With DFT (PBE), we obtain for L10 AuCu (at 6 GPa) a V/N of 14 Å3/atom. In the lab, AuCu (P4/mmm) at ambient pressure shows a volume of 14.39 Å³/atom (diffraction). With DFT-LDA, we obtain for RbAlO2 (rubidium aluminate) (Fd-3m) a mean electronic dielectric constant ε∞ of 2.856. Calculations on BaGe2O6Pb (P4/mmm) with DFT (PBE) (remark: doubtful: it includes the strain energy of another functional's geometry) yield a formation energy of -1.6 eV per atom. Calculations on ZrMoS5 (I4mm) (at 4 GPa) with DFT (PBEsol) yield a density ρ of 3.625 g/cm3, a nearest-neighbor distance averaged over all atoms of 2.259 angstrom, a minimum distance from S to its nearest neighbors of 2.053 angstrom, a longest S bond length in the first coordination shell of 2.524 angstrom and a volume change of -34.18 %.